In2GeS (Pmn21, no. 31) by PBEsol -> volume 27.5 Å³ per atom
alpha-MnSO4, biaxial ε∥ = -3.6%, (001) plane by r2SCAN -> volume 11.6 Å³ per atom; vs lab value: unstrained MnSO4 (Cmcm): volume = 12.09 Å³/atom (diffraction)